| Crystal | Symmetry | experimental value | Method | Result |
|---|---|---|---|---|
| LaNi₂Si₂ | I4/mmm | - | PBE | DOS within ~0.2 eV of EF 0.768 states/eV per atom |
| scheelite-type MoO₄Sr | I4₁/a | volume = 14.64 Å³/atom (298 K, diffraction) | LDA | cell volume per atom 13.7 A^3/atom |